{"compound": "Nb5P6", "space_group": "No. 193", "method": "LAK", "theoretical energy band gap [eV]": 0.0}
{"compound": "ordered BiTa0.5Nb1.5Ge2Sb", "space_group": "No. 107", "method": "PBE", "theoretical energy band gap [eV]": 0.0}
{"compound": "CuPtSn2", "space_group": "No. 164", "system": "biaxial ε∥ = +2%, (0001) plane", "method": "PBEsol", "average volume per atom [Å³ per atom]": 20}
{"compound": "cotunnite-type CaH2", "space_group": "Pnma", "method": "PBE0@PBE", "theoretical energy band gap [eV]": 4.9}
{"compound": "AuIn", "space_group": "No. 166", "method": "PBEsol", "average volume per atom [Å³ per atom]": 22}
{"compound": "ordered ZnSe0.5Te0.5", "space_group": "No. 156", "method": "AM05", "lowest optical-branch frequency at the BZ center (negative for an imaginary mode) [cm-1]": 39.72}
{"compound": "CaO6PbZr2", "space_group": "No. 25", "method": "PBEsol", "hole effective mass (harmonic mean over directions) [m₀]": 1.143}
{"compound": "ordered W0.75Mo0.25Te2", "space_group": "No. 187", "system": "uniaxially strained by +2.4% along [11-20], zero transverse strain", "method": "rev-vdW-DF2", "hole effective mass (harmonic mean over directions) [m₀]": 1.305, "energy relative to the unstrained structure [meV atom⁻¹]": 5.479, "σ (uniaxial, tension positive) [GPa]": 2.847}
{"compound": "ordered InP0.5As0.5", "space_group": "No. 115", "system": "biaxial ε∥ = -3%, (001) plane", "method": "GFN1-xTB (tight binding)", "lowest optical-branch frequency at the BZ center (negative for an imaginary mode) [cm-1]": 22.74}
{"compound": "I4Zr", "space_group": "No. 215", "method": "r2SCAN+D3(BJ)", "remark": "without LO-TO splitting", "ω_max(Γ) [cm-1]": 250}
{"compound": "ordered Ta0.5Nb0.5P", "space_group": "No. 1", "method": "SCAN", "remark": "doubtful: it includes the strain energy of another functional's geometry", "energy relative to the C2 ordering [meV atom⁻¹]": -0.223}
{"compound": "KNaO", "space_group": "No. 216", "method": "PBE", "cell parameter a [Å]": 6.104, "volumetric mass density [g/cc]": 2.281, "mean nearest-neighbour distance [Å]": 2.643}
{"compound": "C3Si2", "space_group": "No. 160", "method": "RPBE", "remark": "doubtful: it includes the strain energy of another functional's geometry", "ΔHf [eV atom⁻¹]": 0.5}
{"compound": "GaTe", "system": "sheet, +3% uniaxial strain in its plane, at right angles to a shortest lattice vector, other dimensions held", "method": "PBE+D3(BJ)", "ionization energy [eV]": 5.3}
{"compound": "pyrophanite (MnO3Ti)", "space_group": "No. 148", "method": "SevenNet-0 (machine-learned potential)", "Hill-averaged shear modulus GH [GPa]": 49.22, "polycrystalline Young's modulus (Hill) [GPa]": 132.9, "elastic stiffness coefficient c11 [GPa]": 247.6, "elastic stiffness coefficient c12 [GPa]": 132.5, "elastic stiffness coefficient c13 [GPa]": 96.37, "elastic stiffness coefficient c33 [GPa]": 200.4}
{"compound": "rocksalt NZr", "method": "PBEsol", "density of states N(E) averaged over approximately EF ± 0.2 eV [states/eV per atom]": 0.325, "mean Fermi velocity ⟨vF⟩ [10⁵ m/s]": 10.39, "Hill-averaged shear modulus GH [GPa]": 163.5, "polycrystalline Young's modulus (Hill) [GPa]": 408.2, "elastic stiffness coefficient c11 [GPa]": 590.2, "elastic stiffness coefficient c12 [GPa]": 110.1, "expt.": "shear modulus = 157 GPa (cubic rocksalt), Young's modulus = 392 GPa (polycrystal, sound velocity), C11 = 471 GPa (rock salt), C12 = 88 GPa (295 K, neutron scattering)"}